Calculated properties

We ran r2SCAN meta-GGA on ZnBeGe$_{2}$N$_{4}$ (No. 7) and found that its net magnetic moment is 0.00 μB per atom.

When the (010) surface of VRh4Cd4Zn (Cmmm) is calculated with the study of adsorption in HSE06 (starting from r2SCAN's structures), the adsorption energy of H by HSE06 is 0.51 eV, the adsorption energy of CO by HSE06 is -0.09 eV and the adsorption energy of H less that of CO by HSE06 is 0.60 eV.

We ran r2SCAN meta-GGA on In$_{6}$Al$_{29}$P$_{36}$H$_{3}$ (No. 156) and found that its density is 2.79 g/cm³, its energy above competing phases is 26 meV/atom and its cohesive energy is 3.97 eV/atom.

When BaSrRu$_{4}$As$_{4}$ (No. 123) is calculated with r2SCAN meta-GGA, the bulk modulus is 85 GPa.

When the (100) surface plane of TlTa$_{2}$S$_{4}$ (No. 26) is calculated with r2SCAN meta-GGA, the work function is 3.55 eV.

When Ba$_{4}$AgGa$_{6}$AsSe$_{10}$S$_{6}$ (No. 6) is calculated with r2SCAN meta-GGA, the formation energy is -1.19 eV per atom.

When the (0001) surface plane of Th$_{2}$Fe$_{2}$Cl (No. 194) is calculated with r2SCAN meta-GGA, the surface energy is 0.29 J/m².

When Mn4ScN5 (Immm) is calculated with r2SCAN meta-GGA, the net magnetic moment is 0.00 μB per atom.

When the (001) surface of TmHfN2 (I41/amd) is calculated with r2SCAN meta-GGA, the work function is 1.73 eV.

We ran r2SCAN meta-GGA on the (131) surface plane of YTcSi$_{2}$ (No. 63) and found that its surface energy is 1.50 J/m².

We ran HSE06 hybrid DFT on α-gadolinium sesquisulfide and found that its volume is 22.2 Å³ per atom. As measured, it has a volume of 22.06 Å³/atom (293 K, diffraction).

We ran r2SCAN meta-GGA on the (20$\bar{2}$1) surface plane of AuScO$_{2}$ (No. 194) (remark: may be polar) and found that its surface energy is 1.09 J/m².